Computed values

compound & symmetry & system & functional & remark & result & observed \\
\hline
BaSr$_4$O$_5$ & #71 & neutral oxygen vacancy (site 3 of 3), supercell of 30 atoms & PBEsol & - & mean outward shift of the defect site's first shell of neighbours 0.086 Å; largest shift of a host atom 0.095 Å & - \\
HfSnS$_2$Se$_2$ & #10 & freestanding sheet, 3-layer stack & LDA & - & work function 6.3 eV & - \\
Sc$_2$CSe & #166 & (11$\bar{2}$0) slab, d$_{slab}$ = 5.3 Å & revPBE & - & ionization potential 3.3 eV & - \\
Ir2GaPb & P-6m2 & (11-20) surface, 7.9 Å film & PBE & - & density of states within about 0.2 eV of the Fermi level 0.862 states/eV per atom & - \\
YScAl$_2$N$_4$ & #1 & - & MACE-MPA-0 (machine-learned potential) & - & shear modulus (Hill average) 89.80 GPa; Young's modulus (Hill average) 214.0 GPa; highest zone-centre vibration of the computed cell 651.1 cm⁻¹; energy of mixing from YSc3N4 and YAl3N4 in the C2/m structure 44.43 meV/atom; Poisson's ratio (Hill average) 0.192; longitudinal speed of sound in a polycrystal 7.273 km/s & - \\
hcp Ag & P63/mmc & - & r2SCAN & - & density of states within about 0.2 eV of the Fermi level 0.268 states/eV per atom; mean Fermi velocity 14.26 10⁵ m/s & - \\
4H-silicon carbide & - & nitrogen substitutional on carbon (site 2 of 2), 1 out of 16 & r2SCAN & - & lattice constant a 3.072 Å; lattice constant c 10.05 Å; mean distance from the doped site to its 4 nearest neighbours 1.919 Å; change in volume per atom -0.520 % & - \\
iron tetraboride & #58 & (010) slab, d$_{slab}$ = 5.3 Å & WC & - & density of states within about 0.2 eV of the Fermi level 0.491 states/eV per atom & - \\
10H-lead(II) iodide & #156 & freestanding sheet, 3-layer stack & MACE-MPA-0+D3(BJ) (machine-learned potential) & - & cleavage energy 0.2 J/m² & - \\
B2 ScAg & #221 & (110) slab, d$_{slab}$ = 14.4 Å & r2SCAN+rVV10 & doubtful: it includes the strain energy of another functional's geometry & surface energy 1.4 J/m² & - \\
Ti$_5$Co & #166 & - & PET-OMat-S (machine-learned potential) & - & shear modulus (Hill average) 55.73 GPa; Young's modulus (Hill average) 144.7 GPa; highest zone-centre vibration of the computed cell 364.8 cm⁻¹; Poisson's ratio (Hill average) 0.298; longitudinal speed of sound in a polycrystal 6.144 km/s; transverse speed of sound in a polycrystal 3.293 km/s & - \\
cesium lead trifluoride & #38 & - & r2SCAN & doubtful: it includes the strain energy of another functional's geometry & formation energy -2.7 eV per atom & - \\
RuNiSi$_2$ & #31 & (010) slab, d$_{slab}$ = 16.4 Å & LDA & - & work function 4.8 eV & - \\
Ta$_2$AsP & #44 & (010) slab, d$_{slab}$ = 3.4 Å & PBE & doubtful: the gap is so narrow that the bands may be crossed or inverted & theoretical smallest direct gap 0.068 eV & - \\
Sn$_2$Si$_3$C$_4$Ge & #156 & (11$\bar{2}$0) slab, d$_{slab}$ = 5.2 Å & LDA & - & work function 4.8 eV & - \\
boron nitride & #42 & freestanding sheet, 3-layer stack & rSCAN & - & theoretical smallest direct gap 4.743 eV & BN (hexagonal (layered), P63/mmc): smallest direct gap 6.42 eV (film, 300 K, photocurrent excitation spectroscopy) \\
HfTaSi & Ima2 & (010) surface, 12.6 Å film & rev-vdW-DF2 & - & density of states within about 0.2 eV of the Fermi level 0.804 states/eV per atom & - \\
Ga$_2$AlP$_2$As & #156 & neutral aluminum vacancy, 24-atom supercell, referenced to the pure elements & PBE & doubtful: it includes the strain energy of another functional's geometry & formation energy 3.1 eV & - \\
Y$_2$Sc$_2$Si$_3$ & #187 & (11$\bar{2}$0) slab, d$_{slab}$ = 7.1 Å & PET-OMat-S (machine-learned potential) & - & surface energy 1.0 J/m² & - \\
W$_2$MoSi$_6$ & #12 & (100) slab, d$_{slab}$ = 11.7 Å & WC & - & work function 4.4 eV & - \\
Hf2CO & R-3m & - & SevenNet-0 (machine-learned potential) & - & elastic constant C44 75.25 GPa & - \\
gold monoiodide & #138 & freestanding sheet, 2-layer stack & LDA & - & mean electron effective mass 0.72 electron masses & - \\
CdZn$_2$O$_3$ & #36 & neutral interstitial cadmium, 24-atom supercell, referenced to the pure elements & LDA & doubtful: it includes the strain energy of another functional's geometry & formation energy 2.9 eV & - \\
Ga4Sb3P & P-43m & - & PBE & - & density of states within about 0.4 eV of the Fermi level 0.045 states/eV per atom; energy of mixing from GaP and GaSb in the F-43m structure 50.29 meV/atom & - \\